Simulation summary

[HSE06] Pb2FeMnLa (space group I-4m2) (remark: not the ground state): net magnetic moment = 1.47 μB/atom
[r2SCAN] InPdPtSc (space group F-43m): volume = 17.4 Å³/atom
[r2SCAN] wurtzite GaN (space group P63mc), (10-10)-plane biaxial strain: -2%: energy relative to the unstrained cell = 11.73 meV/atom, mean in-plane stress, positive in tension = -8.312 GPa
[HSE06] GaIn2Cd3P3Se3 (space group Cm), biaxially strained by +1.6% in the (010) plane, cell otherwise fixed (remark: without LO-TO splitting): highest zone-center phonon frequency = 334 cm-1
[PBEsol] AuPd2W3Hf6 (space group Cmmm): density of states within about 0.4 eV of the Fermi level = 0.716 states/eV per atom, shear modulus (Hill average) = 63.96 GPa, Young's modulus (Hill average) = 170.8 GPa, highest zone-centre vibration of the computed cell = 170.1 cm⁻¹, energy of mixing from Hf2WPd and Hf2WAu in the P4/mmm structure = 3.773 meV/atom, Poisson's ratio (Hill average) = 0.336
[r2SCAN] TiMnF6 (space group Fm-3m), ε_[111] = -2%, uniaxial (remark: without LO-TO splitting): highest zone-center phonon frequency = 642 cm-1
[r2SCAN] Pt5La (space group P6/mmm): calculated band gap = 0.00 eV; vs experiment: band gap 0 eV (CaCu5 type, a metal, no gap)
[r2SCAN] CdSnO3 (space group P21/m), -2.25% uniaxial strain along [010]: calculated band gap = 1.39 eV; vs experiment: unstrained CdSnO3 (perovskite): band gap 3.0 eV
[PBEsol] SnGe (space group P-3m1): phonon-limited resistivity at 300 K = 65.2 μΩ cm
[rVV10] SeF6 (space group Im-3m), under 8 GPa pressure: volume = 12.6 Å³/atom
[PBEsol] CeTeH (space group P63/mmc): elastic constant C13 = 38.65 GPa, elastic constant C33 = 121.8 GPa, elastic constant C44 = 57.89 GPa, largest spin moment on one atom = 0.830 μB, Poisson's ratio (Hill average) = 0.200, longitudinal speed of sound in a polycrystal = 4.275 km/s
[SevenNet-0 (machine-learned potential)] Ta2TiSiC4 (space group P3m1): elastic constant C44 = 34.48 GPa, Poisson's ratio (Hill average) = 0.388, longitudinal speed of sound in a polycrystal = 5.893 km/s, transverse speed of sound in a polycrystal = 2.523 km/s, elastic Debye temperature = 362.4 K
[HSE06] AgLaSi (space group I41md): lowest optical phonon at the zone centre (negative if imaginary) = 63.19 cm⁻¹
[r2SCAN] PtSr3O4 (space group I4/mmm), lattice parameters set to Ba3PtO4 values (remark: without LO-TO splitting): highest zone-center phonon frequency = 568 cm-1
[r2SCAN] hexagonal ZnTe (space group P63mc): mean electronic relative permittivity = 7.654, long-wavelength refractive index (mean over directions) = 2.767; vs experiment: ZnTe (F-43m): refractive index 2.76 (at 1240 nm, 298 K); ZnTe (zincblende, F-43m): electronic permittivity 7.3
[SCAN+rVV10] rock-salt AlN, (001)-plane biaxial strain: +1.2%: volume = 8.3 Å³/atom; vs experiment: unstrained AlN (P63mc): volume 10.43 Å³/atom (diffraction)
[PET-OMat-S (machine-learned potential)] Zn2Pd4TiTa (space group Cmmm): transverse speed of sound in a polycrystal = 2.365 km/s, elastic Debye temperature = 319.9 K
[PET-OMAD-S (machine-learned potential)] hexagonal perovskite NiBaO3, (0001)-plane biaxial strain: +2%: energy relative to the unstrained cell = 6.697 meV/atom, mean in-plane stress, positive in tension = 3.943 GPa
[PET-OMat-S (machine-learned potential)] Nb3Ti4Mo (space group P4/mmm): volume = 17.1 Å³/atom
[SevenNet-0+D3(BJ) (machine-learned potential)] AlIrBe4 (space group F-43m): bulk modulus = 188 GPa
[rev-vdW-DF2] GeH3Cl (space group Cmc21), under 1.5 GPa pressure: lowest optical phonon at the zone centre (negative if imaginary) = 56.66 cm⁻¹
[PBEsol] CrTi2SiC4 (space group P3m1): volume = 11.6 Å³/atom
[r2SCAN] SnSr2O4 (space group Cmce): volume = 14.9 Å³/atom
[HSE06] HfLu2MgO6 (space group R-3): calculated band gap = 6.00 eV